First-principles data

With r2SCAN meta-GGA, we obtain for Sc2Ir3Si5 [Ibam] a magnetic moment of 0.00 μB per atom.
Calculations on CuFeSe2 [R3m] with r2SCAN+rVV10 yield a magnetic moment of 0.00 μB per atom.
With r2SCAN+U, we obtain for Cr2OCl2 [Fddd] a magnetic moment of 0.00 μB per atom.
With r2SCAN meta-GGA, we obtain for La3EuO4Se2 [Pm] (remark: the magnetic order is undecided) a magnetic moment of 0.60 μB per atom.
Calculations on CuCo2FeS4 [C2] with r2SCAN meta-GGA yield a magnetic moment of 0.00 μB per atom.
With r2SCAN meta-GGA, we obtain for CsRbIn2F6 [I-4] a magnetic moment of 0.00 μB per atom.
Calculations on Yb3O4Br [Cmcm] with r2SCAN+rVV10 yield a magnetic moment of 0.38 μB per atom.
With r2SCAN+rVV10, we obtain for TlSc2O3Cl3 [P-3m1] a magnetic moment of 0.00 μB per atom.
Calculations on ZnFe2O4 [R3m] with r2SCAN+U yield a magnetic moment of 0.71 μB per atom.
Calculations on YSc(OH)6 [R-3] with r2SCAN+rVV10 yield a magnetic moment of 0.00 μB per atom.
Calculations on Mn2HF3 [P-42_1m] with r2SCAN+U yield a magnetic moment of 0.00 μB per atom.
With r2SCAN+rVV10, we obtain for Cs2Pt3S4 [Fmmm] a magnetic moment of 0.00 μB per atom.
Calculations on SbP6Cl3 [P31m] with r2SCAN+rVV10 yield a magnetic moment of 0.00 μB per atom.
Calculations on Na2ZnH4 [I-4] with r2SCAN meta-GGA yield a magnetic moment of 0.00 μB per atom.
With r2SCAN meta-GGA, we obtain for CaMgBeP2 [P3m1] a magnetic moment of 0.00 μB per atom.
With r2SCAN+rVV10, we obtain for Se2Br [Cm] a magnetic moment of 0.00 μB per atom.
Calculations on BeAlCrO4 [C2/m] with DFT (PBE) yield a magnetic moment of 0.00 μB per atom.
With r2SCAN+rVV10, we obtain for K2FeGaO4 [P1] a magnetic moment of 0.00 μB per atom.
Calculations on Ag4PbSnTe4 [P4mm] with HSEsol yield a magnetic moment of 0.00 μB per atom.
Calculations on LiTa(BO3)2 [R-3] with HSE06 hybrid DFT yield a magnetic moment of 0.00 μB per atom.
Calculations on Ag2TcBr6 [R-3] with r2SCAN+rVV10 yield a magnetic moment of 0.00 μB per atom.
Calculations on TmPtSn [P-62m] with r2SCAN meta-GGA (remark: 4f moments left out) yield a magnetic moment of 0.00 μB per atom.
Calculations on Cs3SrTlPb3 [C2/m] with r2SCAN meta-GGA yield a magnetic moment of 0.00 μB per atom.
Calculations on Mn5SiB2 [I4/mcm] with r2SCAN meta-GGA yield a magnetic moment of 1.21 μB per atom. In the lab, it shows a saturation moment per atom of 0.7664 μB (polycrystal, 5 K, SQUID magnetometry).